DFT results

According to DFT (LDA), Ti₂Mo₂C₃Si (#194) ((0001) biaxial strain, ε = -0.8%) has an average DOS within approximately ±0.4 eV of the Fermi level of 0.451 states/eV per atom.

According to PBE+D3(BJ), MgZnTe2 (P-4m2) (+2.4% biaxial strain in the (110) plane) has a calculated electronic band gap of 1.32 eV.

At the SevenNet-l3i5+D3(BJ) (machine-learned potential) level, Zn₄GeSiO₈ (#82) (+1.5% strain along the [001] axis, no transverse cell relaxation) shows a strain energy per atom of 1.400 meV atom⁻¹ and a σ (uniaxial, tension positive) of 2.481 GPa.

According to PBE+D3(BJ), Nb₂Mo₂O₁₁ (#166) has a CBM effective mass of 0.68 mₑ.

At the DFT-PBE level, La₄Ni₃B₆ (#166) shows a maximum atom-resolved spin moment of 0.000 μB.

According to DFT (LDA), HfSiO₄ (#119) has a volume per atom of 11.1 Å^3/atom. In experiments on HfSiO4 (I41/amd), the volume is 10.73 Å³/atom (diffraction).

At the DFT-PBEsol level, rock-salt SrSe (Fm-3m) (+2% biaxial strain in the (001) plane) shows a volume per atom of 30.8 Å^3/atom. Experiment gives unstrained SrSe (Fm-3m) a volume of 30.23 Å³/atom (diffraction).

At the DFT-PBEsol level, TiSi₃O₈ (#166) ((112̄0) biaxial strain, ε = -0.75%) (remark: doubtful) shows a CBM effective mass of 3.94 mₑ.

At the DFT-PBEsol level, ZrSiC₂ (#160) (uniaxial strain ∥ [0001]: +1.6%) shows a minimum optical phonon frequency ω_min at the Γ point (imaginary modes negative) of 128.5 1/cm.

According to DFT (LDA), HfNb₅N₆ (#12) has an E_form of -1.59 eV/atom.

At the PBE+D3(BJ) level, Al4Te2SeS (P3m1) (remark: without LO-TO splitting) shows a maximum zone-center phonon frequency (no LO-TO splitting) of 456 1/cm.

At the DFT-PBEsol level, Ni₂In₃ (#164) (at 9 gigapascals) shows an average DOS within approximately ±0.2 eV of the Fermi level of 0.304 states/eV per atom, a Drude ħω_p (rms average over x, y and z) of 5.459 eV, a bare in-plane plasma frequency ωp,ab of 5.835 eV, an ωp ∥ c of 4.615 eV, a directionally averaged resistivity–mean free path product of 13.25 10⁻¹⁶ Ω m² and a ρλ figure of merit for basal-plane transport of 11.83 10⁻¹⁶ Ω m².